PBEsol gives C14 Fe₂Sc (spins ferromagnetic) a calculated Eg of 0.0 eV.
HSE06@PBE gives monoclinic AlGaIn₂O₆ in Cm (-3.6% biaxial strain in the (100) plane, other dimensions held) a calculated Eg of 3.6 eV.
PBEsol predicts that SnWO5 in Pm (-3.6% uniaxial strain along [001], other dimensions held) has a calculated Eg of 0.3 eV.
PBEsol gives orthorhombic Ga₂InN₂Sb in Imm2 a calculated Eg of 0.0 eV.
PBE gives orthorhombic AlTlMg₂Br₈ in Cmmm a calculated Eg of 1.0 eV.
LDA predicts that CrI2 in P21 (-2% uniaxial strain along [100]) (remark: doubtful: the gap is so narrow that the bands may be crossed or inverted) has a calculated Eg of 0.1 eV.
PBEsol gives In2GeSiO7 in Cm (+2% biaxial strain in the (001) plane) a calculated Eg of 2.3 eV.
PBEsol predicts that Ba2ZrPbO6 in Fm-3m has a calculated Eg of 2.0 eV.
HSE06 predicts that Sc2Ge2Te5 in P-3m1 (-0.8% biaxial strain in the (10-10) plane) has a calculated Eg of 1.0 eV.
HSE06@PBE gives orthorhombic zinc germanium dinitride (+1.5% biaxial strain in the (001) plane) a calculated Eg of 3.0 eV. As measured, unstrained ZnGeN2 (beta-NaFeO2-type orthorhombic, Pna21) has a band gap of 3.4 eV (powder, UV-vis diffuse reflectance).
PBE gives příbramite (copper antimony diselenide) in Pnma (+3% biaxial strain in the (001) plane) a calculated Eg of 0.3 eV. When unstrained CuSbSe2 (Pnma) is measured, the band gap is 1.04 eV (powder, diffuse reflectance).
HSE06 predicts that stannite-type FeCu₂GeSe₄ (on the lattice of Cu2FeSnSe4) has a calculated Eg of 1.0 eV.
LDA predicts that hexagonal tripotassium bismuthide in P6₃/mmc has a calculated Eg of 0.0 eV.
HSEsol gives zinc-blende aluminum monophosphide in F4̄3m a calculated Eg of 2.2 eV. In the lab, it shows a band gap of 2.5 eV (0 K).
PBE0@PBE gives orthorhombic Na₂GeS₃ in Cmc2₁ a calculated Eg of 4.3 eV.
HSE06@PBE gives cotunnite-type strontium dihydride (-3.6% biaxial strain in the (001) plane, other dimensions held) a calculated Eg of 4.1 eV.